Q: What does PET-OMat-S (machine-learned potential) give for VWBC (Pmn2₁) (1/1 superlattice)?
A: The modulus of rigidity (Hill average) is 110.3 GPa, the isotropic Young's modulus in the Voigt–Reuss–Hill (VRH) scheme is 290.6 GPa, the Voigt-Reuss-Hill Poisson ratio ν_VRH is 0.317, the longitudinal sound velocity vl (polycrystalline) is 6.339 km s⁻¹, the polycrystalline transverse sound velocity is 3.279 km s⁻¹ and the Debye temperature from elastic wave velocities is 500.3 K.

Q: What does r2SCAN give for Ag₂AlGaO₄ (P3̄m1) (1/1 superlattice)?
A: The V/N is 11.5 Å^3/atom.

Task: estimate the PBEsol result for EuAgAs (P6₃/mmc).
Answer: net magnetization 2.33 μB per atom
Experimentally, it has a saturation moment per atom of 2.217 μB (single crystal, in a saturating field, in the basal plane, 2 K, dc magnetization at 9 T).

Q: What does PET-OMat-S (machine-learned potential) give for Mo₂IrCo (I4/mmm)?
A: The C44 is 159.4 GPa, the highest Γ-point phonon frequency of the simulation cell is 211.7 1/cm, the Voigt-Reuss-Hill Poisson ratio ν_VRH is 0.304, the longitudinal sound velocity vl (polycrystalline) is 5.710 km s⁻¹, the polycrystalline transverse sound velocity is 3.033 km s⁻¹ and the Debye temperature from elastic wave velocities is 418.6 K.

Task: estimate the PBEsol result for PtAuAg₂ (P3̄m1) (3/3 superlattice).
Answer: theoretical bandgap energy 0.00 eV

Task: estimate the ωB97X result for ZrSiO4 (I41/amd).
Answer: theoretical bandgap energy 11.86 eV
In experiments on it, the band gap is 6.5 eV (body-centred tetragonal, approximate).